Calculated properties

Compound & Symmetry & System & Functional & Computed bandgap [eV] & experiment \\
\hline
hexagonal Mo1 S2 Se2 W1 & P-6m2 & +0.5% biaxial strain in the (0001) plane & r2SCAN+D3(BJ)-ATM & 0.80 & Mo1 S2 Se2 W1 (alloy, P63/mmc): optical gap = 1.74 eV (nanostructure, UV-Vis absorbance) \\